HfSn4S4Se6 (P3m1), +2% biaxial strain in the (0001) plane, other dimensions held by HSE06+D3(BJ) => calculated lowest direct band-gap energy E_dir 1.732 eV, median photon energy of the optical transitions 5.402 eV
LaHfSbO6 (P312) by SevenNet-0 (machine-learned potential) => heat of formation -2.8 eV per atom
RbAu₂PSe₄ (I222), +1.5% equibiaxial strain in (001) by DFT-r2SCAN => hole eff. mass (directional harmonic avg.) 0.671 mₑ, energy relative to the unstrained structure 1.896 meV per atom, average in-plane stress (tensile positive) 0.678 GPa
SrCaMgPAs (Cmc2₁) by PET-OMAD-S+D3(BJ) (machine-learned potential) => atomic volume 24 A^3/atom
β-SnS by r2SCAN+rVV10 => strong optical absorption onset E_onset at 10 μm⁻¹ 1.445 eV, R at 589 nm 49.18 %, 589 nm refractive index 5.117, k (589 nm) 1.689, 193 nm refractive index 1.260, k (193 nm) 2.116 [experiment: SnS (orthorhombic): refractive index = 3.6 (single crystal, infrared, extrapolated to zero wavelength, excluding lattice and free-carrier parts, infrared reflection)]
ordered YSn₀.₇₅Si₁.₂₅ (C2) by DFT-HSE06 => calculated VBM–CBM gap 0.0 eV
V-Fe-Ir-Ni compound VFeIrNi (Pmmm) by PBEsol+SOC (remark: doubtful) => net magnetization 0.4 μ_B/atom
ErAsO4 (I41/a) by DFT-PBEsol => atomic volume 11 A^3/atom
Fe-Cu-Al compound FeCu₂Al₄ (R3m), ordering with R3m symmetry, 75% of pairs unlike by DFT-r2SCAN => heat of formation -0.2 eV per atom
zinc telluride ZnTe (P6₃mc), +2% equibiaxial strain in (0001) by DFT-PBEsol => atomic volume 29 A^3/atom [experiment: unstrained ZnTe (F-43m): volume = 28.22 Å³/atom (diffraction)]
C₆H₂₂Br₄N₂Sn (P-1) by rVV10 => atomic volume 11 A^3/atom
SnC (R3m) by DFT-PBEsol => conduction-band effective mass 0.08 mₑ